Computed values

Within r2SCANh, BaGa2GeSe6 in P1 is found to have a computed minimum direct band gap of 3.01 eV, a mass density of 5.02 g/cm³ and a decomposition energy ΔEd (compound minus competing phases) of 6 meV per atom. Experiment gives BaGa2GeSe6 (R3) a band gap of 2.38 eV. Experiment gives BaGa2GeSe6 (trigonal, R3) a density of 5.201 g/cm³ (calculated from lattice parameters, X-ray). CoO2Rb in I-42d was studied in HSE06, where its computed minimum direct band gap equals 2.84 eV and its mass density equals 4.50 g/cm³. Experiment gives CoO2Rb (orthorhombic, Pbca) a density of 4.46 g/cm³ (powder, directly measured, not X-ray density). AsF6NS2 in C2/m was studied in HSE06, where its computed minimum direct band gap equals 2.90 eV. Within HSE06, Br2Sn in Pnma is found to have a computed minimum direct band gap of 3.21 eV. Experimentally, it has a band gap of 3.4 eV (powder, 300 K, diffuse reflectance). calcite-type BCrO3 was studied in PBE, where its computed minimum direct band gap equals 1.61 eV. Within HSE06, SeSn in R3m is found to have a computed minimum direct band gap of 0.19 eV. Measurements on SeSn (orthorhombic layered, Pnma) find a smallest direct gap of 1.06 eV (single crystal, 300 K, spectroscopic ellipsometry). Within r2SCANh, Ba2O6SnTi in Fm-3m is found to have a computed minimum direct band gap of 4.41 eV, a computed E_gap with SO coupling of 4.35 eV, a mass density of 6.72 g/cm³ and a decomposition energy ΔEd (compound minus competing phases) of -2 meV per atom. NaBa2OsO6 in Fm-3m was studied in HSE06, where its computed minimum direct band gap equals 1.18 eV. CuS2Y in P21/c was studied in HSE06, where its computed minimum direct band gap equals 2.25 eV. Within HSE06, Na2O4Te in Pbcn is found to have a computed minimum direct band gap of 3.89 eV. Within r²SCAN, AsLiMn in P4/nmm is found to have a computed minimum direct band gap of 1.49 eV. Within HSE06, GeInSe3 in P-31m is found to have a computed minimum direct band gap of 1.73 eV. Within HSE06, Ca5SiSb2 in R-3m is found to have a computed minimum direct band gap of 1.63 eV. Ag2P2Si in I-42d was studied in HSE06, where its computed minimum direct band gap equals 0.70 eV, its mass density equals 5.52 g/cm³ and its decomposition energy ΔEd (compound minus competing phases) equals -35 meV per atom. HInTe in P213 was studied in HSE06, where its computed minimum direct band gap equals 3.38 eV. Within HSE06, TlMn3O6 in C2/m is found to have a computed minimum direct band gap of 2.06 eV. PbLu2O4 in Cmcm was studied in HSE06, where its computed minimum direct band gap equals 3.57 eV. Ba2O6SbTl in Fm-3m was studied in r²SCAN, where its computed minimum direct band gap equals 0.21 eV. MgO3Pb in R3c was studied in HSE06, where its computed minimum direct band gap equals 2.10 eV. Within HSE06, AcBa2BiO6 in I4/m is found to have a computed minimum direct band gap of 3.91 eV. Within HSE06, Br2INbTe in P2/c is found to have a computed minimum direct band gap of 1.38 eV and a computed E_gap with SO coupling of 1.32 eV. B2BeO4 in P-1 was studied in HSE06, where its computed minimum direct band gap equals 9.42 eV, its mass density equals 3.18 g/cm³ and its decomposition energy ΔEd (compound minus competing phases) equals 12 meV per atom. Br4Cs2I2Pd in P4/mmm (no spin) was studied in HSEsol, where its computed minimum direct band gap equals 0.42 eV and its mass density equals 4.85 g/cm³. Na2O5SiV in P4/nmm was studied in PBEsol, where its computed minimum direct band gap equals 0.89 eV.